GGA-PBEsol run on cubic CrIr3 [Pm-3m, cubic] finished: magnetic moment per atom = 0.27 μB/atom
HSEsol run on Cd2SeTe [R3m], -1.5% biaxial strain in the (0001) plane finished: theoretical minimum vertical band gap = 0.919 eV
MACE-MPA-0 (machine-learned potential) run on orthorhombic HfS6Zr2 [Immm, orthorhombic] (remark: without LO-TO splitting) finished: maximum zone-center phonon frequency (no LO-TO splitting) = 265 cm^-1
GGA-PBE run on rhombohedral C8Si7Sn [R3m, rhombohedral], (0001) plane strained biaxially by +1%, remaining dimensions unchanged finished: mean nearest-neighbour distance = 1.909 angstrom, minimum first-shell distance around Si = 1.860 angstrom, longest center-to-vertex distance in the Si coordination polyhedron = 1.944 angstrom
GGA-PBEsol run on orthorhombic CuS2Sb [Pnma, orthorhombic], shear strain of +1.8% between the [100] and [001] directions finished: mean nearest-neighbour distance = 2.321 angstrom, minimum first-shell distance around S = 2.256 angstrom, longest center-to-vertex distance in the S coordination polyhedron = 2.484 angstrom
MACE-MPA-0+D3(BJ) (machine-learned potential) run on monoclinic AlAs2Ga [Cm, monoclinic], +0.8% axial strain in the [100] direction finished: elastic strain energy = 0.529 meV atom⁻¹, σ (uniaxial, tension positive) = 0.930 GPa
PBE+U run on CdCl4Mn, sheet, uniaxial strain ε_yy = +2%, y in-plane and ⊥ shortest lattice vector finished: valence band maximum below the vacuum level = 7.25 eV
PBE0 run on BaCuTeF [P4/nmm] finished: theoretical minimum vertical band gap = 2.578 eV; vs expt.: band gap = 2.3 eV (298 K, bulk sample)
LDA run on orthorhombic Ge2LiN3 [Cmc21, orthorhombic] finished: E_f = -0.75 eV/atom
GGA-PBE run on trigonal Al2BN3 [P3m1, trigonal] (remark: without LO-TO splitting) finished: maximum zone-center phonon frequency (no LO-TO splitting) = 1065 cm^-1
GGA-PBE run on hexagonal Ge2Pt6Si [P-6, hexagonal] finished: V/N = 15.6 Å3/atom
HSE run on BP2N [Pmm2] finished: theoretical energy band gap = 0.00 eV
GGA-PBEsol run on hexagonal CTeZr2 [P63/mmc, hexagonal] finished: V/N = 17.6 Å3/atom
r²SCAN run on orthorhombic C2NbSi2Ti3 [Pmmm, orthorhombic], at a pressure of 16 GPa finished: lattice parameter a = 3.349 angstrom, unit cell dimension b = 4.479 angstrom, lattice constant c = 6.435 angstrom, density ρ = 5.448 g/cc, mean nearest-neighbour distance = 2.315 angstrom, ⟨d_NN⟩ (C site, 12-fold coordination) = 2.625 angstrom
GGA-PBE run on vesignieite BaCu3H2O10V2 [C2/m, monoclinic] finished: near-Fermi-level density of states (DOS, window half-width ≈ 0.4 eV) = 0.380 states/eV per atom
WC run on Mn6RuPd [P-6m2], +1.5% biaxial strain in the (0001) plane finished: near-Fermi-level density of states (DOS, window half-width ≈ 0.2 eV) = 1.105 states/eV per atom
HSE06@PBE run on Bi2SeTe2, sheet, biaxial in-plane strain ε = -2% finished: valence band maximum below the vacuum level = 5.38 eV
MACE-MPA-0 (machine-learned potential) run on cubic InLi [Pm-3m, cubic] finished: V/N = 19.5 Å3/atom; vs expt.: InLi (Fd-3m): volume = 19.53 Å³/atom (diffraction)
GGA-PBE run on MgC12, sheet (remark: doubtful) finished: work function φ = 3.88 eV
GGA-PBE run on Pb4SSeTe2 [Pm], at 0.5 GPa finished: orientationally averaged effective hole mass (harmonic average) = 0.330 m_0
PET-OMat-S (machine-learned potential) run on tetragonal Al3Co [P4/mmm, tetragonal], +1.2% axial strain in the [100] direction finished: frequency of the lowest Γ-point optical mode (negative values denote imaginary frequencies) = 61.15 cm^-1
HSE run on S3SeW2, sheet, uniaxial strain ε_yy = +0.5%, y in-plane and ⊥ shortest lattice vector (remark: doubtful) finished: electron affinity = 3.30 eV
MACE-MPA-0 (machine-learned potential) run on rhombohedral Ge6SiSn3 [R3m, rhombohedral] finished: Voigt–Reuss–Hill shear modulus = 24.98 GPa, Young's modulus (Voigt–Reuss–Hill average) = 65.85 GPa, elastic stiffness constant C11 = 97.03 GPa, elastic stiffness constant C12 = 43.27 GPa, elastic stiffness constant C13 = 39.45 GPa, elastic stiffness constant C33 = 103.8 GPa
GGA-PBE run on tetragonal BiO6Pb2Ta [P4/mmm, tetragonal], at a pressure of 9 GPa finished: theoretical energy band gap = 0.00 eV